First-principles data

| Compound | Symmetry | Case | Functional | Remark | Result | measured |
|---|---|---|---|---|---|---|
| intermetallic TiPt5 | #65 | - | PBEsol | - | Debye temperature Θ_D from the average sound velocity 318.4 K | - |
| InGaSb2 (indium gallium antimonide) | #156 | - | PET-MAD-S 1.6 (machine-learned potential) | - | frequency of the lowest Γ-point optical mode (negative values denote imaginary frequencies) 25.76 1/cm; isotropic average of the lattice thermal conductivity tensor at 300 K 10.52 W/m-K; κ_L perpendicular to c at 300 K 11.56 W/m-K; lattice thermal conductivity in the c direction at 300 K 8.421 W/m-K; isotopically pure lattice thermal conductivity κ_pure at 300 K, averaged over x, y and z 10.62 W/m-K | Ga0.5In0.5Sb (alloy, F-43m): thermal conductivity 0.053 W/(cm K) (polycrystal, 300 K) |
| half-Heusler ScPtSb | F-43m | -3% biaxial strain in the (110) plane | PBEsol | - | strain-induced change in total energy 29.55 meV/atom; mean in-plane stress (negative in compression) -7.910 GPa | - |
| FHO | #19 | 1 GPa | HSE06+D3 | - | calculated direct gap E_g,dir 6.439 eV | - |
| MgCdZn3S5 (magnesium cadmium zinc sulfide) | #160 | +1% strain applied along the [1-100] axis | PBEsol | - | cell parameter along the c axis 47.94 Å; density 3.902 g/cm3; average nearest-neighbor distance ⟨d_NN⟩ 2.351 Å; minimum distance from S to its nearest neighbors 2.310 Å; maximum first-shell S–neighbour separation r_max 2.510 Å; strain averaged over the two transverse directions -0.314 % | - |
| intermetallic Ni2CuAl | #123 | - | PBEsol | - | formation energy -0.4 eV per atom | Ni2CuAl (alloy, Pm-3m): formation enthalpy -155.6 kJ/mol, or -0.4032 eV/atom (high-temperature direct reaction calorimetry) |
| intermetallic Nb2WMo3 | #35 | - | PET-OMAD-S (machine-learned potential) | without LO-TO splitting | highest-frequency Γ mode without LO–TO splitting 247 1/cm | - |
| intermetallic Mg2AuAg | #123 | - | r²SCAN | - | cell volume per atom 18 Å^3/atom | - |
| AsPdS4V2 | #164 | - | PBEsol | - | cell volume per atom 16 Å^3/atom | - |
| CsF6I | #148 | +2% biaxial (10-10) strain at constant perpendicular cell length | r²SCAN | - | average nearest-neighbor distance ⟨d_NN⟩ 2.138 Å; minimum distance from F to its nearest neighbors 1.998 Å; maximum first-shell F–neighbour separation r_max 2.000 Å | - |
| Hf2SnN | R-3m | - | HISS | - | frequency of the lowest Γ-point optical mode (negative values denote imaginary frequencies) 80.43 1/cm | - |
| LaTiAlGe2 (lanthanum titanium aluminum germanide) | #119 | - | PBEsol | - | (ρλ)_c 29.54 10⁻¹⁶ Ω m²; Poisson's ratio (Hill) 0.266; polycrystalline longitudinal sound velocity 5.173 km/s; transverse acoustic velocity v_T in polycrystalline form 2.921 km/s; Debye temperature Θ_D from the average sound velocity 358.0 K | - |
| intermetallic LuMo5 | #123 | -0.5% strain applied along the [100] axis | r²SCAN | - | frequency of the lowest Γ-point optical mode (negative values denote imaginary frequencies) 67.34 1/cm | - |
| AlBr4HgSnTl | #8 | - | r2SCAN+D3(BJ) | - | calculated bandgap energy 0.7 eV | - |
| intermetallic PdNi2Sn4 | #166 | 16 GPa | PBEsol | without LO-TO splitting | highest-frequency Γ mode without LO–TO splitting 274 1/cm | - |
| HSeTl | #2 | - | LDA | doubtful: it relaxed to a cell whose proportions differ from the given one's by over 8% | compression modulus 17 GPa | - |
| NaAgS (sodium silver sulfide) | #129 | - | PBEsol on HSE06 bands+SOC | - | isotropically averaged electron mobility μ_e at 300 K 113.2 cm²/(V s); electron mobility perpendicular to the c axis at 300 K 115.2 cm²/(V s); 300 K electron mobility along the crystallographic c-axis 109.0 cm²/(V s) | - |
| 2H-S2Sn | - | under biaxial strain of -1.6% in the (10-10) plane | HSE06+D3 | - | cell volume per atom 23 Å^3/atom | - |
| intermetallic Fe3NiCo2 | #65 | - | EAM (force field) | doubtful: it relaxed to a cell whose proportions differ from the given one's by over 8% | compression modulus 167 GPa | - |
| BaSrScTaO6 | Cm | - | HLE16 | doubtful | average electron effective mass 0.82 m_e | - |
| NaLuBi2O6 (sodium lutetium bismuth oxide) | #146 | - | r²SCAN | - | frequency of the lowest Γ-point optical mode (negative values denote imaginary frequencies) 106.7 1/cm | - |
| Mg2Cd2ZnTe5 (magnesium cadmium zinc telluride) | #119 | - | MVS | - | calculated direct gap E_g,dir 2.764 eV | - |
| AuAgCuZn | F-43m | - | PET-OMat-S (machine-learned potential) | - | frequency of the lowest Γ-point optical mode (negative values denote imaginary frequencies) 98.27 1/cm | - |
| NiAgAl2 | R3m | - | vdW-DF2 | without LO-TO splitting | highest-frequency Γ mode without LO–TO splitting 313 1/cm | - |
| Ti2PtRhCu2Al2 | P-4m2 | - | HSE06 | doubtful: the average over energy may be far from the value at the Fermi level itself, and can even change the other way | density of states within about 0.2 eV of the Fermi energy 0.513 states/eV per atom | - |
| AgAuAl2O4 (silver gold aluminum oxide) | #187 | +2% strain applied along the [0001] axis | PBEsol | - | cell volume per atom 11 Å^3/atom | - |
| AsLa2P4Sc3 | #44 | under biaxial strain of +2.4% in the (010) plane | r²SCAN | without LO-TO splitting | highest-frequency Γ mode without LO–TO splitting 319 1/cm | - |
| intermetallic Ta3Ni2 | #139 | - | PET-OMat-S (machine-learned potential) | - | cell volume per atom 15 Å^3/atom | - |
| In2O3 | C2/m | +1.5% uniaxial strain along [100] | r²SCAN | - | cell volume per atom 12 Å^3/atom | unstrained In2O3 (R-3c): volume 12.61 Å³/atom (diffraction) |
| BeHgS2 (beryllium mercury sulfide) | #115 | - | PBEsol | - | C13 65.04 GPa; C33 119.7 GPa; C44 40.17 GPa; Poisson's ratio (Hill) 0.321; polycrystalline longitudinal sound velocity 4.450 km/s; transverse acoustic velocity v_T in polycrystalline form 2.287 km/s | - |
| NaMoAl2F6 (sodium molybdenum aluminum fluoride) | #225 | - | HISS | - | calculated bandgap energy 3.3 eV | - |
| intermetallic Nb3Mn2Fe | #123 | - | MACE-MPA-0 (machine-learned potential) | - | frequency of the lowest Γ-point optical mode (negative values denote imaginary frequencies) 91.22 1/cm | - |